Calculated properties

pyrite-type RhSe2
functional: optB86b-vdW
volume: 18.5 Å3/atom
expt.: volume = 17.84 Å³/atom (diffraction)

sursassite (Mn2Al3Si3O14H3)
functional: DFT-r2SCAN
calculated direct band gap: 3.59 eV

ytterbium silver germanide (YbAgGe) [P-62m, hexagonal]
functional: DFT-PBEsol
spin moment at the Yb site: 0.00 Bohr magnetons
expt.: ordered moment = 1.62 μB (for Yb, neutron diffraction)

tin arsenide (Sn4As3) [R-3m, rhombohedral]
functional: optB86b-vdW
remark: the same as without the splitting, since it is a metal in optB86b-vdW
NAC-corrected ω_max at Γ: 164 cm^-1

sodium cobalt oxide (Na7Co2O6) [C2/c, monoclinic]
functional: LAK
spin moment at the Co site: 2.60 Bohr magnetons
spin moment at the O site: 0.26 Bohr magnetons

intermetallic RhSn2 [I4/mcm, tetragonal]
functional: DFT-r2SCAN
crystal cohesive energy: 4.31 eV per atom

delta-AlO2H [Pmn21, orthorhombic]
functional: revPBE+D3
formation energy: -2.25 eV per atom
expt.: AlO2H (boehmite, Cmcm): formation enthalpy = -998.5 kJ/mol, or -2.587 eV/atom (298 K)

K2SO4 [Pnma, orthorhombic]
functional: revTPSS
lattice parameter a: 7.556 Å
lattice constant b: 5.818 Å
lattice parameter c: 10.190 Å
expt.: a = 7.451, b = 5.75, c = 10.04 Å (200 K, diffraction, on the paper's own axes)

Rh2S3 [Pbcn], on the r2SCAN structure
functional: HISS
calculated direct band gap: 1.59 eV
expt.: band gap = 0.8 eV (300 K, thermal activation)

beryllium boride (Be4B) [P4/nmm, tetragonal]
functional: RPBE
volume: 8.0 Å3/atom
expt.: volume = 8.00 Å³/atom (diffraction)

TbFeO3 [Pnma]
functional: revPBE+D3
formation energy: -2.41 eV per atom
expt.: formation enthalpy = -1384 kJ/mol, or -2.869 eV/atom (compiled experimental thermochemistry)

rhombohedral TiF3
functional: r2SCANh
calculated energy gap: 1.70 eV

EuIrGe3 [I4mm]
functional: HSE06+D3
lattice parameter a: 4.363 Å
lattice parameter c: 9.919 Å
expt.: a = 4.43, c = 10.041 Å (tetragonal BaNiSn3-type, powder XRD)

wurtzite ZnO [P63mc, hexagonal]
functional: revPBE
remark: without LO-TO splitting
highest optical phonon frequency at Γ: 496 cm^-1
expt.: highest zone-centre phonon = 551.7 cm⁻¹ (single crystal, 10 K, inelastic neutron scattering)

KOH [P21/c]
functional: HSEsol
lattice parameter a: 5.536 Å
lattice constant b: 3.909 Å
lattice parameter c: 7.803 Å
crystallographic angle β: 111.08 degrees
expt.: a = 5.947 Å (77 K, neutron powder diffraction, on the paper's own axes)

berthierite (FeSb2S4)
functional: optB86b-vdW
longitudinal velocity of sound: 4.35 km/s
transverse speed of sound: 2.45 km/s
θD: 298 K
expt.: Debye temperature = 247 K (orthorhombic berthierite, ceramic, calorimetric, heat capacity below 6 K)